TiVO4 (space group Cmmm), -2.4% biaxial strain in the (100) plane
functional: r2SCAN
electronic DOS in a window of about ±0.2 eV centered on the Fermi energy: 0.411 states/eV per atom
spin polarization near E_F: 100 %
largest local magnetic moment (spin contribution): 0.999 μ_B

Mo₃Ti₂NbN₆ (space group P3m1, trigonal), external pressure of 7.5 GPa
functional: r2SCAN
electronic DOS in a window of about ±0.4 eV centered on the Fermi energy: 0.484 states/eV per atom

KLaSn2O6 (space group P4/mmm), +2% biaxial strain in the (110) plane, other dimensions held
functional: PBE
strain energy: 10.84 meV/atom
⟨σ_∥⟩ (tension positive): 6.222 GPa

SmSr (space group R-3m, rhombohedral)
functional: PBE
ΔE_f: 0.08 eV atom⁻¹

GaSb (gallium antimonide)
functional: r2SCAN
remark: doubtful
ν_VRH: 0.233
theoretical Vickers hardness (H_v, empirical model): 5.251 GPa
S-wave velocity of the polycrystalline material: 2.511 km/s
experimental value: Poisson's ratio 0.31 (zincblende), Vickers hardness 3.9 GPa, transverse speed of sound 2.52 km/s

CuSeS (space group Pca2₁, orthorhombic), +3% (001) biaxial strain
functional: WC
calculated E_g: 0.00 eV
experimental value: unstrained CuSeS (phase not stated): band gap 0 eV (a metal, no gap)

ferroelectric lithium niobate (space group R3c, rhombohedral), +0.5% uniaxial strain parallel to [1-100]
functional: PBE
hole eff. mass (directional harmonic avg.): 1.974 m_e
strain energy: 0.085 meV/atom
uniaxial tensile stress (negative in compression): 0.750 GPa

TiZrBa₂O₆ (space group P4/mmm, tetragonal), -1% uniaxial strain parallel to [110]
functional: LDA
average Poisson strain: 0.257 %

bcc indium
functional: PBEsol
volume: 25.7 Å3/atom
experimental value: In (I4/mmm): volume 25.49 Å³/atom (diffraction)

CuCaH₃ (space group Pm-3m, cubic)
functional: PBEsol
lowest zone-centre optic mode frequency (negative when imaginary): 153.9 cm-1

Al₄NbTi (space group Amm2, orthorhombic)
functional: r2SCAN
electronic DOS in a window of about ±0.2 eV centered on the Fermi energy: 0.575 states/eV per atom

NbAg₃Se₄ (space group Ima2, orthorhombic)
functional: PET-OMAD-S (machine-learned potential)
volume: 24.6 Å3/atom